Calculated properties

DFT-r2SCAN predicts that SrLi₂AsH (Cmcm) has a computed band gap of 1.6 eV.

DFT-PBEsol predicts that CaNi3Sb2 (C2/m) has a computed band gap of 0.0 eV.

DFT-HSE06 predicts that CaTlSCl (R3m) has a computed band gap of 3.3 eV.

HISS+SOC predicts that Mg₅CaSe₆ (C2/m) has a computed band gap of 3.4 eV.

HSE06+D3(BJ) gives a sheet of HfTaS2Se2 (Cm) (1 layer) a computed band gap of 0.0 eV.

DFT-HSE06 gives MgSnPb₂S₄ (P1̄) a computed band gap of 0.9 eV.

DFT-HSE06 gives Ni₃Pt₂Co (P3̄m1) a computed band gap of 0.0 eV.

DFT-HSE06 gives BaMg2Sb2 (P-3m1) a computed band gap of 1.4 eV.

DFT-HSE06 gives PdIrLa₂ (Fm3̄m) a computed band gap of 0.0 eV.

DFT-PBEsol predicts that the (001) surface of CoPt (P4/nmm) (7.2 Å film) has a computed band gap of 0.0 eV. In the lab, bulk CoPt (P4/mmm) shows a band gap of 0 eV (metallic, no gap).

DFT-PBEsol predicts that a (110) film of CuFe₂Zr₃ (thickness: approx. 9 Å) has a computed band gap of 0.0 eV.

DFT-r2SCAN gives NbTaSrBaO₆ (F4̄3m) a computed band gap of 0.0 eV.

DFT-HSE06 gives K2CaSn2S4 (C2/m) a computed band gap of 1.7 eV.

DFT-HSE06 predicts that a (110) slab of Zr₂ScMg (Pmm2) (d_slab = 5.1 Å) has a computed band gap of 0.0 eV.

DFT-HSE06 gives a (010) slab of Mo₂WVSi₈ (Cmm2) (d_slab = 11.7 Å) a computed band gap of 0.0 eV.

TASK gives IrSbTe (P2₁3) a computed band gap of 1.1 eV.

DFT-HSE06 gives a (100) slab of PdY₂Ge (P2₁/m) (d_slab = 10.8 Å) a computed band gap of 0.0 eV.

N12-SX gives a (100) slab of CaBa₂S₃ (Immm) (d_slab = 4.3 Å) a computed band gap of 3.1 eV.

DFT-HSE06 gives a (100) slab of YBO₂Se (Cmc2₁) (d_slab = 8.4 Å) a computed band gap of 3.6 eV. As measured, bulk YBO2Se (Cmc21) has a band gap of 3.45 eV (optical).

DFT-HSE06 gives a (010) slab of AuKSe (Cmcm) (d_slab = 12.2 Å) a computed band gap of 2.8 eV.

DFT-HSE06 predicts that the (100) surface of Ga2Al3N5 (C2/m) (9.8 Å film) has a computed band gap of 3.0 eV. In the lab, Ga2Al3N5 (alloy, P63mc) shows a band gap of 5.0 eV (film, 10 K, band-edge photoluminescence peak).

DFT-r2SCAN predicts that a (001) slab of HfBaSe₃ (Cmcm) (d_slab = 5.2 Å) has a computed band gap of 1.6 eV.

vdW-DF3-opt1 predicts that the (001) surface of CaPdIn2 (Cmcm) (3.9 Å film) has a computed band gap of 0.0 eV.

r2SCAN+SOC gives BaAsF (Cmcm) a computed band gap of 0.0 eV.

HISS predicts that a (112̄0) slab of Ru₃V₂Ge₂ (R3m) (d_slab = 6.2 Å) (remark: doubtful) has a computed band gap of 0.3 eV.

HSEsol gives CuSb (P21/m) a computed band gap of 0.0 eV.

DFT-HSE06 gives a (100) slab of Bi₂CaF₈ (I4/mmm) (d_slab = 8.4 Å) a computed band gap of 5.9 eV.

DFT-r2SCAN gives the (0001) surface of hcp Sn (P63/mmc) (5.3 Å film) a computed band gap of 0.0 eV. Measurements on bulk Sn (α (gray tin)) find a band gap of 0.0 eV.

DFT-r2SCAN gives Ga₂BaSe₄ (Cccm) a computed band gap of 2.3 eV.

rSCAN gives Si₆CSn₃Ge₂ (C2) a computed band gap of 0.0 eV.

DFT-HSE06 gives a (101) slab of Sr₆Sb₃O₂ (I4/mmm) (d_slab = 9.7 Å) a computed band gap of 0.0 eV.

HISS+SOC gives CuNb₅ (P2/m) a computed band gap of 0.0 eV.